DFT results

formula  symmetry  functional  remark  result  expt.
CaNaI3  R-3, No. 148  Boltzmann equation in r2SCAN  -  ratio of coherence conductivity κ_c to total lattice thermal conductivity κ_L at 300 K (BTE with the r2SCAN functional) 17.00 %; anisotropy factor κ_lat(max)/κ_lat(min) at T = 300 K from the BTE with the r2SCAN meta-GGA 1.09; smallest principal value of the lattice thermal conductivity tensor at 300 K from the Boltzmann transport equation with r²SCAN 0.53 W m⁻¹ K⁻¹; average phonon linewidth-to-frequency ratio at 300 K from the Boltzmann transport equation with r2SCAN 6.30 %; average κ_L (r2SCAN, 300 K) 0.56 W m⁻¹ K⁻¹  -
silicon telluride  P6_122, No. 178  Boltzmann equation in r2SCAN+rVV10  relaxed again to an a axis 8% shorter than its try's  ratio of coherence conductivity κ_c to total lattice thermal conductivity κ_L at 300 K (BTE with the r2SCAN functional) 19.00 %; average phonon linewidth-to-frequency ratio at 300 K from the Boltzmann transport equation with r2SCAN 1.40 %  -
RhBO3  P6_322, No. 182  Boltzmann equation in r2SCAN  -  ratio of coherence conductivity κ_c to total lattice thermal conductivity κ_L at 300 K (BTE with the r2SCAN functional) 0.00 %; anisotropy factor κ_lat(max)/κ_lat(min) at T = 300 K from the BTE with the r2SCAN meta-GGA 1.04; smallest principal value of the lattice thermal conductivity tensor at 300 K from the Boltzmann transport equation with r²SCAN 44.65 W m⁻¹ K⁻¹; average phonon linewidth-to-frequency ratio at 300 K from the Boltzmann transport equation with r2SCAN 0.60 %; direction-averaged lattice contribution to the thermal conductivity at 300 K from Boltzmann transport theory at the r2SCAN level 45.30 W m⁻¹ K⁻¹  -
Cs4BaSr3Sb3AsO12  P3  Boltzmann equation in r2SCAN  -  ratio of coherence conductivity κ_c to total lattice thermal conductivity κ_L at 300 K (BTE with the r2SCAN functional) 20.91 %; anisotropy factor κ_lat(max)/κ_lat(min) at T = 300 K from the BTE with the r2SCAN meta-GGA 2.35; smallest principal value of the lattice thermal conductivity tensor at 300 K from the Boltzmann transport equation with r²SCAN 0.54 W m⁻¹ K⁻¹; average phonon linewidth-to-frequency ratio at 300 K from the Boltzmann transport equation with r2SCAN 4.38 %; average κ_L (r2SCAN, 300 K) 1.03 W m⁻¹ K⁻¹  -
Mg5Te4S  I-4m2  Boltzmann equation in r2SCAN+rVV10  -  ratio of coherence conductivity κ_c to total lattice thermal conductivity κ_L at 300 K (BTE with the r2SCAN functional) 1.29 %; anisotropy factor κ_lat(max)/κ_lat(min) at T = 300 K from the BTE with the r2SCAN meta-GGA 1.54; smallest principal value of the lattice thermal conductivity tensor at 300 K from r²SCAN with van der Waals interactions 5.60 W m⁻¹ K⁻¹; average phonon linewidth-to-frequency ratio at 300 K from the Boltzmann transport equation with r2SCAN 0.91 %; direction-averaged lattice contribution to the thermal conductivity at 300 K from Boltzmann transport theory at the r2SCAN level 7.62 W m⁻¹ K⁻¹  -
half-Heusler titanium cobalt antimonide  F-43m, No. 216  Boltzmann equation in r2SCAN  -  ratio of coherence conductivity κ_c to total lattice thermal conductivity κ_L at 300 K (BTE with the r2SCAN functional) 0.00 %; anisotropy factor κ_lat(max)/κ_lat(min) at T = 300 K from the BTE with the r2SCAN meta-GGA 1.00; smallest principal value of the lattice thermal conductivity tensor at 300 K from the Boltzmann transport equation with r²SCAN 24.97 W m⁻¹ K⁻¹; average phonon linewidth-to-frequency ratio at 300 K from the Boltzmann transport equation with r2SCAN 0.40 %; average κ_L (r2SCAN, 300 K) 24.97 W m⁻¹ K⁻¹  thermal conductivity = 19 W/(m K) (polycrystal, 295 K)
TiPt2O6  P4_2/mnm, No. 136  Boltzmann equation in r2SCAN  -  ratio of coherence conductivity κ_c to total lattice thermal conductivity κ_L at 300 K (BTE with the r2SCAN functional) 1.39 %; κ_L,max/κ_L,min (r2SCAN, 300 K) 1.3; κ_lat along the lowest-conductivity axis (T = 300 K, r²SCAN) 24.93 W m⁻¹ K⁻¹; average frequency-normalised phonon broadening at 300 K at the r2SCAN level 0.8 %; direction-averaged lattice contribution to the thermal conductivity at 300 K from Boltzmann transport theory at the r2SCAN level 27.52 W m⁻¹ K⁻¹  -
orthorhombic zinc silicon nitride  -  Boltzmann equation in r2SCAN  -  ratio of coherence conductivity κ_c to total lattice thermal conductivity κ_L at 300 K (BTE with the r2SCAN functional) 0.41 %; anisotropy factor κ_lat(max)/κ_lat(min) at T = 300 K from the BTE with the r2SCAN meta-GGA 1.19; smallest principal value of the lattice thermal conductivity tensor at 300 K from the Boltzmann transport equation with r²SCAN 50.73 W m⁻¹ K⁻¹; average phonon linewidth-to-frequency ratio at 300 K from the Boltzmann transport equation with r2SCAN 0.75 %; average κ_L (r2SCAN, 300 K) 54.38 W m⁻¹ K⁻¹  -